According to HISS, the (1 1 0) ordered LaGa<sub>0.8</sub>Al<sub>0.2</sub> surface (#123) (10.5 Å thick film) has a work function of 2.78 eV.

At the SevenNet-0 (machine-learned potential) level, Sc4CNO2 (I4/mmm) shows a bulk modulus of 182 GPa.

At the PET-OMat-S (machine-learned potential) level, a V<sub>Sc</sub>[0] center (site 1 of 2) in Sc<sub>2</sub>In<sub>3</sub>GaN<sub>6</sub> (#6) (24-atom supercell, referenced to the pure elements) shows a formation energy of 8.56 eV.

According to r2SCAN, a Pb<sub>Cu</sub> center (site 2 of 2) in famatinite-type Cu<sub>3</sub>SbSe<sub>4</sub> (doped with 8.33% lead) has a lattice constant a of 5.744 Å, a lattice constant c of 11.50 Å, a mean distance from the doped site to its 4 nearest neighbours of 2.883 Å and a change in volume per atom of 4.800 %.

At the r2SCAN level, the (1 0 0) SrMnGe surface (#129) (7.9 Å thick film) shows a density of states within about 0.2 eV of the Fermi level of 0.546 states/eV per atom, a spin polarisation near the Fermi level of 18.21 % and a largest spin moment on one atom of 3.170 μB.

At the BLYP level, the (1 0 0) KLiS surface (#129) (17.1 Å thick film) shows an ionization potential of 3.89 eV.

According to HSE06, a neutral Ca vacancy in Ca2Zn4Ga3Si (P-4m2) (30-atom cell, from the pure elements) (remark: doubtful: it includes the strain energy of another functional's geometry) has a formation energy of 3.17 eV.

According to r2SCAN, the (1 0 0) In<sub>2</sub>GaAs<sub>2</sub>Sb surface (#119) (8.6 Å thick film) has an electron affinity of 3.98 eV.

At the HSE06 level, S substituting for Te in Cu2ZnGeTe4 (I-4) (1 in 16) shows a calculated gap between filled and empty levels of 0.598 eV.

At the HSE06 level, the (0 1 0) VNb<sub>2</sub>TaO<sub>8</sub> surface (#44) (10.2 Å thick film) (remark: not the ground state) shows a net magnetic moment of 0.22 μB per atom.

According to HSE06, a Pb<sub>In</sub> center in In<sub>2</sub>MnTeO<sub>8</sub> (#65) (1/4 substitution) has a calculated widest gap near the Fermi level of 0.774 eV, a calculated gap between filled and empty levels of 0.318 eV, a net spin moment of the cell of 7 μB and a largest spin moment on one atom of 3.604 μB.

According to MACE-MPA-0 (machine-learned potential), Sc<sub>3</sub>RhCo<sub>2</sub> (#123) has an elastic constant C44 of 49.97 GPa, a Poisson's ratio (Hill average) of 0.297, a longitudinal speed of sound in a polycrystal of 5.761 km/s, a transverse speed of sound in a polycrystal of 3.095 km/s and an elastic Debye temperature of 410.0 K.

According to r2SCAN, a Se<sub>S</sub> center (next to 4 Zn) in MgZn<sub>5</sub>S<sub>3</sub>Te<sub>3</sub> (#156) (1/9 substitution) has a substitution energy of 0.04 eV.

At the SevenNet-0 (machine-learned potential) level, a Cd<sub>Mg</sub> center (10-fold site) in BaMg<sub>8</sub>Al<sub>4</sub> (#139) (1/32 substitution) shows a substitution energy of -0.21 eV.

Experimentally, undoped Sr2SnO4 (Cmce) has an optical gap of 4.6 eV (roughly, at an unstated temperature, by optical absorption). At the HSE06 level, Na substituting for Sn in Sr2SnO4 (P42/ncm) (1 in 4) shows a calculated widest gap near the Fermi level of 2.374 eV, a calculated gap between filled and empty levels of 0.429 eV, a net spin moment of the cell of 3 μB and a largest spin moment on one atom of 0.846 μB.

Experimentally, BiSeI (Pnma) has a formation enthalpy of -102.7 kJ/mol, or -0.3548 eV/atom (powder, 298 K, EMF of concentration cells). At the PET-MAD-S 1.6 (machine-learned potential) level, BiSeI (#62) shows a formation energy of -0.57 eV per atom.

At the optPBE-vdW level, TaAu<sub>5</sub> (#12) shows a density of states within about 0.2 eV of the Fermi level of 0.465 states/eV per atom.

According to HSE06, a (11-20)-oriented slab of Mo<sub>2</sub>C (~10 Å thick, outermost Mo replaced by Cr) (remark: doubtful: the result may owe much to the strain of another method's geometry) has a largest spin moment on one atom of 2.706 μB.

At the PBEsol level, Ga substituting for Ge (site 4 of 4) in Gd2Ge2O7 (P1) (1 in 8) shows a net spin moment of the cell of 55 μB and a largest spin moment on one atom of 6.883 μB.

At the HSE06 level, an Au<sub>Cu</sub> center in a sheet of Cu<sub>2</sub>SnCl<sub>6</sub> (1/8 substitution) shows a calculated gap between filled and empty levels of 2.436 eV.

According to HSE06, K<sub>2</sub>NiPbN<sub>6</sub>O<sub>12</sub> (#202) has a calculated widest gap near the Fermi level of 3.198 eV, a calculated gap between filled and empty levels of 3.198 eV and a largest spin moment on one atom of 1.634 μB.

At the r2SCAN level, Ag<sub>3</sub>Al (#15) shows a lattice constant a of 9.974 Å, a lattice constant b of 5.671 Å and a lattice constant c of 5.085 Å.

At the HISS level, a Fe<sub>Co</sub> center (site 2 of 3) in Co<sub>3</sub>NiSi<sub>2</sub> (#31) (1/12 substitution) (remark: doubtful: the cells may be in different spin or electronic states, so their differences needn't come from the stated change) shows a density of states within about 0.4 eV of the Fermi level of 0.190 states/eV per atom, a spin polarisation near the Fermi level of 11.43 %, a net spin moment of the cell of 16.7 μB and a largest spin moment on one atom of 2.985 μB.

According to LDA, HfCu<sub>4</sub>Al (#216) has a density of states within about 0.4 eV of the Fermi level of 0.455 states/eV per atom.